AgCuO2 (space group P21/c) was studied in r2SCAN, where its bulk modulus equals 101 GPa. When AgCuO2 (C2/m) is measured, the bulk modulus is 118.2 GPa (high-pressure X-ray powder diffraction to 36 GPa).
GaSiTa (space group Cmcm) was studied in r²SCAN+D4, where its volume equals 15.1 Å³/atom.
BaCo(SO4)2 (space group C2/m) was studied in PBEsol+U, where its highest vibration at Γ, without the longitudinal shift equals 1188 cm⁻¹, its frequency of the strongest infrared line equals 1025 cm⁻¹, its share of the strongest infrared line in the strength of all equals 27 %, its strength of the strongest infrared line equals 2131 km/mol per formula unit and its strength per volume of all the infrared lines equals 46.72 km/mol per Å³.
Mg4STe3 (space group Pmm2) was studied in r²SCAN+rVV10, where its bulk modulus equals 43 GPa.
Within r²SCAN+rVV10, BiKPb (space group Pnma) is found to have a volume of 39.2 Å³/atom.
wolframite-type MgWO4 (space group P2/c) was studied in HSE06, where its lattice thermal conductivity in its best direction at 300 K by the Boltzmann equation in HSE06 equals 9.00 W/(m K).
The (021) surface of Cu3Se2Te (space group Imm2) was studied in r2SCAN, where its surface energy equals 0.33 J/m2.
Within r²SCAN, for the best-conducting or the mean polarisation, MgIn (space group P4/mmm) is found to have an energy of the lowest plasmon for the best-conducting or the mean polarisation of 11.51 eV.
Within vdW-DF-cx, SrSbF (space group P21/m) is found to have a net moment of 0.00 μB/atom.
Within r2SCAN, SmBiTe (space group P4/nmm) is found to have a volume of 30.9 Å³/atom.
LiZn3 (space group R32) was studied in PBEsol, where its phonon-limited resistivity at 300 K along the best direction equals 8.85 μΩ cm, its ratio of the highest to the lowest resistivity by direction equals 1.26, its phonon-limited resistivity at 77 K by Ziman's formula equals 1.92 μΩ cm, its rise of the phonon-limited resistivity with temperature at 300 K equals 0.357 % per K, its Drude lifetime of the electrons at 300 K equals 10.3 fs and its plasma energy in PBEsol equals 6.80 eV.
C2CaO6Sn (space group R-3) was studied in HSE06, where its net moment equals 0.00 μB/atom.
B6GeLi (space group Cmce) was studied in r2SCAN, where its density equals 3.32 g/cm³, its energy above competing phases equals -30 meV/atom and its cohesive energy equals 5.51 eV/atom.
I2NbO (space group C2) was studied in G0W0 from r²SCAN (with r²SCAN's spin-orbit coupling added), where its computed least direct gap by G0W0 with spin-orbit coupling equals 1.83 eV and its computed excess of the least direct gap over the band gap by G0W0 with spin-orbit coupling equals 0.08 eV.
Within HSE06, O10Po2Ti3 (space group P-1) (remark: without LO-TO splitting) is found to have a top optical phonon of 819 cm-1.
Within r²SCAN+rVV10, Li2CaSnS4 (space group I-42m) is found to have an energy of formation of -1.38 eV/atom.
Within r2SCAN, the (001) surface of AuCu3KTe2 (space group P4/nmm) is found to have a surface energy of 0.28 J/m2.
HfAl2Si (space group I4/mmm) was studied in r2SCAN, where its root-mean-square Fermi velocity equals 6.92 10⁵ m/s, its plasma frequency along a equals 5.02 eV, its plasma frequency along b equals 5.02 eV and its plasma frequency along c equals 5.78 eV.
Al3Cu5Ga2O10 (space group R-3m) was studied in an optimally tuned hybrid (PBE-based), where its tuned share of exact exchange at short range equals 27.8 % and its spread of the Wannier function that it's tuned on equals 0.71 Å².
Within r²SCAN+rVV10, AgAl2SbTe2 (space group I-4m2) is found to have a net moment of 0.00 μB/atom.
Within r²SCAN's bands fitted to HSE06's (with spin-orbit coupling), In2KTe4Tl (space group I422) (temperature: 600, bands: hse06, carriers: electrons, doping: 19) is found to have a band gap of the bands used, in HSE06 with spin-orbit coupling of 1.61 eV.
The (001) surface of Zn3Ga4N6 (space group Pnnm) was studied in r2SCAN, where its surface energy equals 1.46 J/m2.
Within r2SCAN, NiP2 (space group Pnnm) is found to have a volume of 13.7 Å³/atom. As measured, NiP2 (C2/c) has a volume of 14.50 Å³/atom (diffraction).
Within HSE06, BiLaO2Se (space group Cmcm) is found to have a volume of 19.3 Å³/atom.